{"compound": "copper bismuth telluride CuBiTe2", "space_group": "R-3m", "system": "at 3 GPa", "method": "PET-OMAD-S (machine-learned potential)", "volume [Å³/atom]": 24}
{"compound": "MgAl", "space_group": "R-3m", "method": "PBEsol", "volume [Å³/atom]": 19}
{"compound": "4H-silicon", "space_group": "P6_3/mmc", "experimental value": "Si (Fd-3m): volume = 20.02 Å³/atom (300 K, diffraction)", "method": "PBE", "volume [Å³/atom]": 20}
{"compound": "lanthanum yttrium scandium oxide La3YSc4O12", "space_group": "Im-3m", "method": "PET-OMat-S (machine-learned potential)", "volume [Å³/atom]": 13}